Simulation summary

Within r2SCAN, Bi₂I₄O₁₃ (P2₁2₁2₁) is found to have a formation energy from the elements of -0.64 eV per atom. Within PET-OMat, Reuss's bound at 300 K, on a structure that the potential relaxed and DFT didn't, rutile iron(II) fluoride (P4₂/mnm) is found to have a bulk elastic modulus of 86 GPa. In the lab, FeF2 (P42/mnm) shows a bulk modulus of 99.6 GPa (rutile, isothermal, converted from adiabatic, ultrasonic). Within BLYP, Ca₃Fe₂Si₃O₁₂ (Ia3̄d) is found to have an a of 12.292 Å. In the lab, it shows a = 12.03 Å (andradite (garnet, S1_4)). germanium-I was studied in r2SCANh, where its Debye temperature (Θ_D) equals 383 K. In the lab, Ge (Fd-3m) shows a Debye temperature of 374 K. B2 thallium(I) bromide was studied in HSE06, where its a equals 4.033 Å. Measurements on it find a = 3.97 Å (CsCl type, 298 K). Within r2SCAN0, melilite-type Sr₂CdGe₂OS₆ (on the r2SCAN structure) is found to have a calculated min. direct gap of 4.65 eV. As measured, Sr2CdGe2OS6 (P-421m) has a band gap of 3.13 eV (powder, 295 K, diffuse reflectance). Within HSE06+D3, MoI2 (Cmce) is found to have a mean atomic volume of 32.3 Å³/atom. In experiments on it, the volume is 34.64 Å³/atom (diffraction). hexagonal chromium monohydride (P6₃/mmc) was studied in HSEsol, where its local spin moment on Cr equals 3.00 μ_B. Within revPBE, WTe2 (Pmn21) (remark: it relaxed far from the starting structure) is found to have a mean atomic volume of 39.7 Å³/atom. cubic Laves phase yttrium dialuminide was studied in PET-OMat, Reuss's bound at 300 K, on a structure that the potential relaxed and DFT didn't, where its bulk elastic modulus equals 72 GPa. Experiment gives it a bulk modulus of 80 GPa. HoPO₄ (holmium phosphate) (I4₁/amd) was studied in HSEsol (remark: the highest of several in any direction), where its ν_LO(Γ) equals 1222 1/cm. Be2SiO4 (R-3) was studied in revPBE, where its shear modulus of a randomly oriented polycrystal equals 94.5 GPa, its isotropic modulus of elasticity E equals 239 GPa, its isotropic transverse contraction ratio equals 0.262, its elastic stiffness coefficient c11 equals 297 GPa, its elastic stiffness coefficient c12 equals 120 GPa and its elastic stiffness coefficient c13 equals 79.0 GPa. Measurements on Be2SiO4 (R-3) find a shear modulus of 98.9 GPa (isotropic average of measured elastic constants), a C11 of 341.9 GPa (phenacite, single crystal, 298 K), a C12 of 148 GPa and a C13 of 136 GPa. Within r2SCAN+D4, MoBr₃ (molybdenum tribromide) (Pmmn) is found to have a formation energy from the elements of -0.78 eV per atom. Measurements on MoBr3 (phase not stated) find a formation enthalpy of -284 kJ/mol, or -0.736 eV/atom (298 K). Within revPBE+D3, L12 ScPt₃ (Pm3̄m) is found to have an a of 3.935 Å. Experiment gives it a = 3.954 Å (Cu3Au type). zinc-blende gallium nitride (F4̄3m) was studied in revPBE+D3, where its top Γ-point phonon frequency ν_max with the long-range dipole-dipole (LO-TO) correction equals 715 1/cm and its ν_LO(Γ) equals 715 1/cm. As measured, it has a zone-centre LO phonon of 741 cm⁻¹ (zincblende, 300 K, Raman scattering). Within OFR2, 2H-tin disulfide is found to have an elastic stiffness coefficient c33 of 17.2 GPa, an elastic stiffness coefficient c44 of 6.1 GPa and an elastic stiffness coefficient c66 of 46.3 GPa. Experimentally, it has a C33 of 39 GPa (2H (also labelled 1T), trigonal berndtite, single crystal, 295 K, rho*v_L^2 from time-domain Brillouin scattering velocity). Within rVV10, MnP-type iridium monosilicide (Pnma) is found to have a formation energy from the elements of -0.57 eV per atom. In experiments on it, the formation enthalpy is -134 kJ/mol (298 K). BeI₂ (beryllium iodide) (I4₁/acd) was studied in PBE (remark: it relaxed far from the starting structure), where its a equals 13.233 Å. When it is measured, a = 12.19, c = 21.325 Å (diffraction). 3C-SiC (F-43m) was studied in r2SCANh, where its elastic stiffness coefficient c33 equals 422 GPa, its elastic stiffness coefficient c44 equals 266 GPa and its elastic stiffness coefficient c66 equals 266 GPa. Measurements on SiC (F-43m) find a C44 of 252 GPa (β (zincblende)). Within r2SCANh, cubic GaV₄Se₈ is found to have a calculated band gap of 0.95 eV. As measured, it has a band gap of 0.17 eV (cubic lacunar spinel, single crystal, 300 K, infrared reflectivity). bertrandite (Be₄Si₂O₇(OH)₂) was studied in PET-MAD, Reuss's bound at 300 K, on a structure that the potential relaxed and DFT didn't, where its bulk elastic modulus equals 68 GPa. Experimentally, Be4Si2O7(OH)2 (Cmc21) has a bulk modulus of 70 GPa (bertrandite, single crystal, isothermal, static compression). Within B3LYP, titanite (calcium titanium silicate) (C2/c) is found to have a bulk elastic modulus of 130 GPa. In experiments on it, the bulk modulus is 131.4 GPa (titanite A2/a, isothermal, high-pressure A2/a phase, fit to data above 3.6 GPa, K' fixed at 4, high-pressure X-ray diffraction). Fe₂SiO₄ (iron orthosilicate) (Pnma) was studied in revPBE+D3 (remark: D3 may have made this false), where its local spin moment on Fe equals 3.37 μ_B. In the lab, it shows an ordered moment of 4.41 μB (single crystal, for Fe, single-crystal neutron diffraction). orthorhombic dicobalt silicide was studied in r2SCAN, where its formation energy from the elements equals -0.32 eV per atom. Experimentally, it has a formation enthalpy of -27.6 kcal/mol, or -0.399 eV/atom (298 K, listed as formation energy).